Simulation summary

At the vdW-DF-cx level, AuInO2 (R-3m) shows a formation energy from the elements of -1.03 eV atom⁻¹.

At the r²SCAN level, Rb2LiAlF6 (No. 225) (remark: without LO-TO splitting) shows a maximum zone-center phonon frequency (no LO-TO splitting) of 543 cm^-1.

At the r²SCAN+rVV10 level, La2Ni3Bi4 (No. 99) shows a mass density of 10.12 g/cc, an E_hull (compound itself excluded from the hull) of 51 meV per atom, an E_coh per atom of 4.24 eV atom⁻¹ and a DOS(EF) of 0.53 per eV per atom.

At the r²SCAN level, NaPt3B2 (No. 191) shows a photon-energy span of the hyperbolic band of 0.00 eV, a chroma C* of 1, a CIE 1976 lightness (L*) of 79, an a* of 0.00, a color coordinate b* of 0.00 and a minimum principal-axis plasma energy ħω_p,min of 3.78 eV.

At the DD-r²SCANH with spin-orbit coupling level, CsSnCl3 (No. 160) shows a DD-r²SCANH direct–fundamental gap difference Eg,dir − Eg of 0.03 eV.

According to HSE, NaTa(BO3)2 (No. 148) has a total magnetic moment per atom of 0.00 Bohr magnetons per atom.

According to r²SCAN+rVV10, NaInTe2 (I-42d) has a mean refractive index change per unit pressure of 44.12 10⁻³ per GPa, a maximum acousto-optic figure of merit M2 for longitudinal waves of 71.61 10⁻¹⁵ s³/kg and a largest Brillouin scattering figure of merit n⁷p²/ρv of 676.6 10⁻⁹ m² s/kg.

At the HSE level, ScTeI (No. 11) shows a theoretical Eg^dir of 2.13 eV.

At the r²SCAN level, inverse perovskite La3SnN shows a mass density of 6.83 g/cc, an E_hull (compound itself excluded from the hull) of -39 meV per atom, an E_coh per atom of 5.11 eV atom⁻¹ and a DOS(EF) of 0.63 per eV per atom.

According to PBEsol, at 300 K with vibrations, SrRu4As12 skutterudite has a PBEsol volume at room temperature including vibrational effects of 18.25 Å³ per atom.

According to r²SCAN, NbAu2 (No. 191) has a mass density of 15.66 g/cc, an E_hull (compound itself excluded from the hull) of -29 meV per atom, an E_coh per atom of 4.59 eV atom⁻¹ and a DOS(EF) of 0.27 per eV per atom.

In experiments on SbF3 (Ama2), the optical gap is 4.3 eV (UV-vis-NIR absorption edge). At the HSE06+D3 level, SbF3 (No. 62) shows a theoretical band-gap energy of 5.74 eV.

According to optB86b-vdW, K2CdI2F2 (No. 139) has a total magnetic moment per atom of 0.00 Bohr magnetons per atom.

According to r²SCAN, BaPdN (No. 131) has a formation energy from the elements of -0.54 eV atom⁻¹.

According to r²SCAN, Li2PbGeS4 (No. 121) has a V/N of 20.9 Å³ per atom.

According to r²SCAN's bands fitted to HSE06's (with spin-orbit coupling), PbTe (No. 194) (temperature: 600, bands: hse06, doping: 20) has an Eg used (HSE06+SOC, < 0 for band overlap) of 0.07 eV.

According to HSE, RbTlSb2Te4 (No. 166) has a theoretical band-gap energy of 0.76 eV.

According to r²SCAN, Sr2ScPd7P3 (No. 119) has a total magnetic moment per atom of 0.00 Bohr magnetons per atom.

According to r²SCAN, NaAgO (No. 67) has a formation energy from the elements of -0.88 eV atom⁻¹.

According to r²SCAN, Na3HoCl6 (No. 146) has a high-frequency dielectric constant of 2.55, a lowest zone-centre optical mode frequency of 78 cm^-1, a highest optical phonon frequency for q → 0 including the nonanalytic term of 280 cm^-1 and a mean infrared-active phonon frequency of 138 cm^-1.

According to r²SCAN, CaYH4 (P4/mmm) has an electrical resistivity of a square nanowire 8 nm wide at room temperature (r2SCAN) of 39.3 μΩ cm.

According to HSE06+D3, SbSCl (No. 62) has a V/N of 23.9 Å³ per atom.

At the r²SCAN level, Ta3W5ReRu (P4mm) shows a total magnetic moment per atom of 0.00 Bohr magnetons per atom.

According to Boltzmann equation in PET-OMat, on a structure that the potential relaxed and DFT didn't, Cs3AgGe4 (Pmmn) (temperature: 300) has a κC/(κP + κC) at room temperature (phonon BTE, ML potential) of 26 %, a fractional four-phonon scattering rate Γ4/Γ_tot of heat-carrying phonons at room temperature from the Boltzmann transport equation (BTE) using an ML interatomic potential of 22 % and a Λ50 at room temperature (phonon BTE, MLIP) of 3.4 nm.